DFT results

GaS, nanosheet, -1.5% biaxial strain in its plane; HSE06@PBE; theoretical smallest direct gap 4.088 eV
GaAlIn2O6 (Cm), -4.5% biaxial strain in the (100) plane; r2SCAN; theoretical band gap 2.9 eV
In2Ag2Si (Cm), at 16 GPa; PBEsol; volume 17 Å³ per atom
cubic BaZrO3 (Pm-3m), +1.5% biaxial strain in the (001) plane; LDA; theoretical band gap 3.0 eV [lab value: unstrained BaZrO3 (perovskite, Pm-3m): band gap = 5.0 eV (powder, optical spectroscopy)]
AuNiMn2 (P4/mmm); PET-OMat-S (machine-learned potential); elastic constant C44 77.96 GPa; Poisson's ratio (Hill average) 0.357; longitudinal speed of sound in a polycrystal 4.481 km/s; transverse speed of sound in a polycrystal 2.112 km/s; elastic Debye temperature 291.9 K
Sn2LaKO6 (Amm2), +1% biaxial strain in the (010) plane; PBE; volume 14 Å³ per atom
Ni3Pd (C2/m); PW91; density of states within about 0.2 eV of the Fermi level 1.645 states/eV per atom; spin polarisation near the Fermi level -78.35 %; largest spin moment on one atom 0.761 μB
Zn2CdMgO4 (Pm), +1.5% shear strain between [100] and [010]; PBEsol; hole mass (harmonic mean over directions) 0.511 m_e; energy relative to the unstrained cell 0.310 meV/atom; shear stress 0.436 GPa
wurtzite MgSe (P63mc); r2SCAN; volume 26 Å³ per atom
GeHfO3 (Amm2); HSEsol; theoretical band gap 3.5 eV
NbSrO2Se (P4/mmm), at 5 GPa; AM05; density of states within about 0.2 eV of the Fermi level 0.296 states/eV per atom
Pd3PtGe2Si2 (Pm), +6.75% shear strain between [010] and [001]; r2SCAN; density of states within about 0.2 eV of the Fermi level 0.258 states/eV per atom; energy relative to the unstrained cell 16.73 meV/atom; shear stress 4.991 GPa